ZnTe (C222)
functional: r2SCAN
V/N: 25.9 Å³ per atom
experimental value: ZnTe (F-43m): volume = 28.22 Å³/atom (diffraction)

Sr2Au2Ge3 (Cmcm)
functional: PET-OMat-S (machine-learned potential)
V/N: 23.7 Å³ per atom

Hf4Nb3WC6 (P1)
functional: PET-OMAD-S (machine-learned potential)
V/N: 13.0 Å³ per atom

BaSr2O3 (Immm)
functional: rigid-ion Morse (force field)
V/N: 18.3 Å³ per atom